First-principles data

Task: estimate the r²SCAN result for tin monoarsenide [I4mm].
Answer: phonon resistivity ρph perpendicular to c at T = 300 K 7.085 μΩ-cm, ρc (phonon-limited, 300 K) 73.03 μΩ-cm, electron-phonon coupling constant λ 0.393 and 300 K electron mean free path 13.23 nm
In experiments on SnAs (Fm-3m), the resistivity is 50 μΩ cm (298 K). In experiments on SnAs (NaCl-type (rock salt), Fm-3m), the electron–phonon coupling constant is 0.7 (by McMillan's formula, heat capacity with McMillan formula).

Q: What does r²SCAN give for AuCu [P4/mmm] (in the NiCu lattice)?
A: The phonon resistivity ρph perpendicular to c at T = 300 K is 1.359 μΩ-cm, the ρc (phonon-limited, 300 K) is 1.127 μΩ-cm, the electron-phonon coupling constant λ is 0.097 and the 300 K electron mean free path is 66.81 nm.
As measured, unstrained AuCu (Fm-3m) has a resistivity of 14 μΩ cm (atomically disordered).

Q: What does GGA-PBEsol give for yttrium hypocarbide [R-3m]?
A: The phonon resistivity ρph perpendicular to c at T = 300 K is 39.28 μΩ-cm, the ρc (phonon-limited, 300 K) is 104.9 μΩ-cm, the electron-phonon coupling constant λ is 0.285 and the 300 K electron mean free path is 4.110 nm.
When it is measured, the resistivity is 217 μΩ cm (polycrystal, 300 K) and the resistivity is 446 μΩ cm (293 K).

Task: estimate the GGA-PBEsol result for TaRe [P4/nmm].
Answer: phonon resistivity ρph perpendicular to c at T = 300 K 18.56 μΩ-cm, ρc (phonon-limited, 300 K) 28.70 μΩ-cm, electron-phonon coupling constant λ 0.565 and 300 K electron mean free path 6.846 nm

Task: estimate the GGA-PBEsol result for B1 scandium monoarsenide (under biaxial strain of -1% in the (001) plane).
Answer: phonon resistivity ρph perpendicular to c at T = 300 K 12.96 μΩ-cm, ρc (phonon-limited, 300 K) 14.06 μΩ-cm, electron-phonon coupling constant λ 0.117 and 300 K electron mean free path 28.53 nm
When unstrained ScAs (Fm-3m) is measured, the resistivity is 219 μΩ cm (powder, 300 K, four-lead).

Task: estimate the GGA-PBEsol result for NbTa2C3 [P-3m1] (in the HfTa2C3 lattice).
Answer: phonon resistivity ρph perpendicular to c at T = 300 K 21.43 μΩ-cm, ρc (phonon-limited, 300 K) 21.40 μΩ-cm, electron-phonon coupling constant λ 0.862 and 300 K electron mean free path 3.711 nm

Q: What does r²SCAN give for AlB2-type ZrB2 [P6/mmm]?
A: The phonon resistivity ρph perpendicular to c at T = 300 K is 4.873 μΩ-cm, the ρc (phonon-limited, 300 K) is 5.948 μΩ-cm, the electron-phonon coupling constant λ is 0.127 and the 300 K electron mean free path is 47.13 nm.
Measurements on ZrB2 (P6/mmm) find a resistivity of 9.2 μΩ cm (hexagonal) and a resistivity of 9.2 μΩ cm (298 K).

Q: What does r²SCAN give for NbAgCuAl [P4mm]?
A: The phonon resistivity ρph perpendicular to c at T = 300 K is 9.185 μΩ-cm, the ρc (phonon-limited, 300 K) is 15.78 μΩ-cm and the 300 K electron mean free path is 14.45 nm.